Crystal	Space group	System	Functional	Remark	Mean atomic volume [Å3/atom]	observed
rock-salt ScN	Fm-3m	at 3 GPa	DFT (r2SCAN)	-	11	ScN (Fm-3m) at ambient pressure: volume = 11.39 Å³/atom (diffraction)
TaNiSi	F-43m	-	DFT-PBEsol	-	15	-
NbAl	I41/amd	-	PET-MAD-S 1.6 (machine-learned potential)	-	17	-
Cs2PdC2	P-3m1	-	DFT-PBEsol	-	28	volume = 29.02 Å³/atom (diffraction)
cubic Cs2GeCl6	Fm-3m	-	DFT-PBEsol	-	30	volume = 29.56 Å³/atom (diffraction)
wurtzite GaN	P63mc	-2% uniaxial strain along [0001]	PET-OMat-S (machine-learned potential)	-	12	unstrained GaN (P63mc): volume = 11.52 Å³/atom (diffraction)
orthorhombic ScGa2InN4	Cmmm	-	DFT-PBEsol	-	11	-
marcasite FeS2	Pnnm	-	DFT-PBE	-	14	volume = 13.61 Å³/atom (diffraction)
NaTl-type LiCd	Fd-3m	-	DFT-PBEsol	-	18	-
Ti	P6/mmm	at 4 GPa	DFT-PBEsol	-	16	Ti (P63/mmc) at ambient pressure: volume = 17.66 Å³/atom (diffraction)
Nb	Im-3m	-	DFT-PBEsol	-	17	volume = 17.98 Å³/atom (diffraction)
cubic MgAgSb	F-43m	-	PET-OMAD-S (machine-learned potential)	-	23	MgAgSb (I-4c2): volume = 22.27 Å³/atom (diffraction)
tetragonal Ti2NbCN2	I4mm	-	DFT-PBEsol	-	10	-
β′-MgAg	-	-	EAM (force field)	-	20	volume = 18.00 Å³/atom (diffraction)
tetragonal YBi2O4I	P4/mmm	-	DFT-PBEsol	-	18	volume = 18.14 Å³/atom (diffraction)
MoSi2-type TaNi2	-	-1% [110] uniaxial strain	EAM (force field)	doubtful: it relaxed to a cell whose proportions differ from the given one's by over 8%	13	unstrained TaNi2 (I4/mmm): volume = 13.11 Å³/atom (diffraction)
gamma-TiAl	-	-1% [110] uniaxial strain	MEAM (force field)	-	16	-
B1 CsH	-	-	PET-OMAD-S (machine-learned potential)	-	31	volume = 32.40 Å³/atom (diffraction)
hexagonal ordered Ge0.5Si0.5C	P-6m2	-3% [1-100] uniaxial strain	PET-OMat-S+D3(BJ) (machine-learned potential)	-	14	-
zinc-blende InP	F-43m	pressurized to 6 GPa	WC	-	23	InP (F-43m) at ambient pressure: volume = 25.27 Å³/atom (diffraction)
TaVGe	P3m1	-	PET-MAD-S 1.6 (machine-learned potential)	-	16	-
B2 MgAu	Pm-3m	-	DFT-PBEsol	-	17	volume = 17.48 Å³/atom (diffraction)
trigonal MoTaCN	P3m1	-	DFT (r2SCAN)	-	10	-
GaBAsSb	R3m	-	DFT (r2SCAN)	-	21	-
hexagonal ordered Sc0.75Al0.25N	P-6m2	-	DFT-PBEsol	-	12	-
KMgH3	Pm-3m	-	DFT-PBEsol	-	13	volume = 13.04 Å³/atom (diffraction)
magnesite (MgCO3)	-	+1% (0001) biaxial strain	PET-MAD-S 1.6+D3(BJ) (machine-learned potential)	-	9	unstrained MgCO3 (R-3c): volume = 9.31 Å³/atom (297 K, diffraction)
zinc-blende GaP	-	pressurized to 1.5 GPa	GFN1-xTB (tight binding)	-	22	GaP (F-43m) at ambient pressure: volume = 20.24 Å³/atom (diffraction)
tetragonal CdAlGaS4	I-4	-	DFT-PBEsol	-	22	-
IrO2	P42/mnm	at 1.5 GPa	PET-MAD-S 1.6 (machine-learned potential)	-	11	IrO2 (P42/mnm) at ambient pressure: volume = 10.68 Å³/atom (diffraction)
tetragonal InAl2P2Sb	I-4m2	-	rSCAN	-	25	-
O3-NaCoO2	R-3m	+0.5% biaxial strain in the (0001) plane	DFT-PBEsol	-	9	-